First-principles data

compound; symmetry; case; method; remark; result; experiment
Si2C3; #12; -; DFT (r2SCAN); -; "shortest C nearest-neighbour distance 1.606 Å; longest C bond length in the first coordination shell 1.928 Å"; -
PdIn2Br4Cl2; #139; -1.5% uniaxial deformation along [001]; DFT (r2SCAN); -; V/N 28.5 Å^3/atom; -
B2NP; -; nanosheet, at the lattice parameters of B2NAs; hybrid DFT (HSE06); -; IP 6.13 eV; -
FeCo3Pt3; #160; -; MACE-MPA-0 (machine-learned potential); -; "second-order elastic constant C44 77.91 GPa; Poisson's ratio ν_H in the Hill approximation 0.318; aggregate compressional wave velocity V_P 4.813 km/s; aggregate shear-wave velocity V_S 2.486 km/s; Debye temperature Θ_D from the average sound velocity 347.9 K"; -
BaCuSeF; #129; -; r²SCAN+D3(BJ); -; electron effective mass 0.42 m₀; -
hcp Ni; P63/mmc; -; DFT (LDA); -; "mean density of states in a window of roughly ±0.2 eV centred on E_F 2.002 states/eV per atom; mean magnitude of the group velocity on the Fermi surface 2.127 10⁵ m/s; degree of spin polarisation around E_F -82.07 %; maximum local spin moment 0.620 μ_B"; Ni (Fm-3m): ordered moment = 0.62 μB (for Ni, neutron scattering)
Nb2Co7; #12; -; DFT-PBEsol; doubtful; net magnetization 0.61 μB per atom; -
Fe5CoNi; #8; -4.5% biaxial strain in (100), no Poisson relaxation; DFT (r2SCAN); -; net magnetization 2.31 μB per atom; -
YbB12; #225; at the lattice parameters of PuB12; DFT-PBEsol; -; minimum optical phonon frequency ω_min at the Γ point (imaginary modes negative) 62.33 cm^-1; -
RbScS2; #194; at the lattice parameters of CsScS2; r²SCAN+D3(BJ)+SOC; -; calculated band-gap energy 2.08 eV; -
TiCoPtAl; #93; -; EAM (force field); -; minimum optical phonon frequency ω_min at the Γ point (imaginary modes negative) -61.44 cm^-1; -
Zn2GaMg; Pmma; -2% uniaxial strain along [001]; hybrid DFT (HSE06); -; calculated band-gap energy 0.00 eV; -